DFT results

[r2SCAN] NiIrGe2 (P21/c), -1.5% biaxial strain in the (001) plane: cell length a = 6.748 Å, length of lattice vector b = 6.025 Å, c = 5.601 Å, calculated density = 11.56 g/cm^3, average nearest-neighbor distance = 2.390 Å, shortest Ge nearest-neighbour distance = 2.353 Å
[HSE06+D3(BJ)] AgSbS16F6 (C2/c), at 1 GPa: lowest q = 0 optical phonon frequency ν_opt (minus sign if imaginary) = 28.41 cm^-1
[TASK] C10H4F2O2S (Pnma): calculated lowest direct bandgap = 4.271 eV
[PET-OMat-S (machine-learned potential)] Ir3Co4 (R3m): bulk modulus K = 230 GPa
[TASK] Al2SnSi3O11 (P1): calculated VBM–CBM gap = 4.0 eV
[PBEsol] SC16 GaAs (Pa-3), -1% uniaxial strain along [110]: cell volume per atom = 21 Å3/atom; vs measured: unstrained GaAs (F-43m): volume 22.59 Å³/atom (diffraction)
[r2SCAN] LuCu2Si (Cmcm): calculated density = 8.864 g/cm^3, average nearest-neighbor distance = 2.534 Å, cell length a = 3.931 Å, length of lattice vector b = 9.788 Å, c = 6.430 Å, average distance from the Lu site to its 17 nearest neighbors = 3.092 Å
[r2SCAN] NbW2Mo8 (C2/m), -2.4% biaxial strain in the (010) plane, other dimensions held: DOS near E_F (about ±0.4 eV) = 0.495 states/eV per atom, total energy per atom referenced to zero strain = 39.68 meV per atom, half-trace of the in-plane stress tensor (compression negative) = -17.58 GPa
[PET-OMat-S (machine-learned potential)] Rb2TiBr4I2 (C2/m): lowest q = 0 optical phonon frequency ν_opt (minus sign if imaginary) = 11.99 cm^-1
[PBEsol] Cs6AgAuS2 (P-6m2): formation energy from the elements = -0.5 eV per atom
[PBEsol] A15 V3Sn, -1% biaxial strain in the (111) plane: cell volume per atom = 15 Å3/atom; vs measured: unstrained V3Sn (Pm-3n): volume 15.23 Å³/atom (diffraction)
[TPSSh] α-AgGaO2, +0.75% biaxial strain in the (0001) plane: calculated VBM–CBM gap = 1.5 eV; vs measured: unstrained AgGaO2 (α, delafossite, R-3m): band gap 2.38 eV
[LDA] C52H46S4 (P-1): cell volume per atom = 10 Å3/atom
[WC] NaPbRhH6 (F-43m): direction-averaged hole mass m_h (harmonic mean) = 0.955 m0, modulus of rigidity (Hill average) = 17.61 GPa, Young's modulus (Voigt–Reuss–Hill average) = 46.38 GPa, elastic stiffness coefficient c11 = 70.04 GPa, elastic stiffness coefficient c12 = 28.37 GPa
[PBEsol] TiRhAuSn (F-43m), on the lattice of TiRhCuSn: calculated VBM–CBM gap = 0.0 eV
[LDA] ordered Hf0.8Zr0.2Se1.6Te0.4 (P3m1), at 8 GPa: DOS near E_F (about ±0.4 eV) = 0.216 states/eV per atom
[PET-OMat-S (machine-learned potential)] L10 FePt (P4/mmm): cell volume per atom = 14 Å3/atom; vs measured: volume 13.70 Å³/atom (diffraction)
[rev-vdW-DF2] LaMgGeI (R-3m): formation energy from the elements = -1.1 eV per atom
[PBEsol+DMFT] ScRuIn5 (P4/mmm): calculated VBM–CBM gap = 0.0 eV
[PET-OMat-S (machine-learned potential)] ZrPdSi (P63mc) (remark: without LO-TO splitting): highest optical phonon frequency at Γ = 317 cm^-1
[MS-B86bl] NaCdF3 (Pm-3m): calculated VBM–CBM gap = 3.1 eV
[PBEsol] ordered In0.75Al0.125Ga0.125Sb (Amm2): formation energy from the elements = -0.1 eV per atom
[PBEsol] MnAu2Ga (Pmmm): cell volume per atom = 16 Å3/atom
[vdW-DF-cx] PbZn2SeTe2 (P3m1): calculated lowest direct bandgap = 0.906 eV